Crystal & Space group & System & experiment & Method & Remark & Result \\
\hline
GaB3N3As & Cm & 2 GPa & - & DFT-LDA & doubtful & m_h* (harmonic average over directions) 0.391 m0 \\
KSnSb & P63mc & - & volume = 35.89 Å³/atom (diffraction) & PET-OMAD-S+D3(BJ) (machine-learned potential) & - & mean atomic volume 33.4 Å^3/atom \\
SnSSe & - & nanosheet & - & GGA-PBE & - & formation energy per atom -0.34 eV per atom \\
Nb4VN5 & P-6m2 & - & - & GGA-PBEsol & - & a 2.899 Å; c lattice constant 14.05 Å; density 8.000 g/cc; mean nearest-neighbour distance 2.175 Å; shortest center-to-vertex distance in the Nb coordination polyhedron 2.202 Å; longest center-to-vertex distance in the Nb coordination polyhedron 2.208 Å \\
TiMoAl6 & P4/mmm & - & - & GGA-PBE & - & density 4.114 g/cc; mean nearest-neighbour distance 2.697 Å; a 3.814 Å; c lattice constant 8.484 Å; average distance from the Mo site to its 12 nearest neighbors 2.807 Å \\
PbSnO2 & - & nanosheet, +1% in-plane uniaxial strain perpendicular to the shortest lattice vector & - & GGA-PBE & - & a 4.120 Å; length of lattice vector b 7.471 Å; mean nearest-neighbour distance 2.226 Å; thickness between the outermost atoms 2.462 Å; shortest center-to-vertex distance in the Sn coordination polyhedron 2.183 Å; longest center-to-vertex distance in the Sn coordination polyhedron 2.290 Å \\
Y2O2Se & P-3m1 & +2% [0001] uniaxial strain, lateral dimensions fixed & - & HSE06@PBE & - & computed VBM–CBM gap 3.05 eV \\
In2SeS & R3m & - & - & MACE-MPA-0+D3(BJ) (machine-learned potential) & - & mean atomic volume 28.7 Å^3/atom \\
TaNbCo4 & F-43m & - & - & SCAN & doubtful: it includes the strain energy of another functional's geometry & formation energy per atom -0.11 eV per atom \\
Ti2PdZn & P4/mmm & biaxial ε_∥ = -1%, (001) plane & - & GGA-PBE & - & mean atomic volume 15.7 Å^3/atom \\
Pb2SnSSe2 & Immm & - & - & GGA-PBEsol & - & arithmetic mean of the Voigt and Reuss shear moduli 31.33 GPa; VRH Young's modulus 79.32 GPa; ν_VRH 0.266; polycrystalline longitudinal sound velocity 3.629 km s⁻¹; S-wave velocity of the polycrystalline material 2.050 km s⁻¹; Debye temperature from elastic constants 226.7 K \\
Cd2SeTe & P3m1 & - & - & LAK & - & computed E_g^dir 0.739 eV \\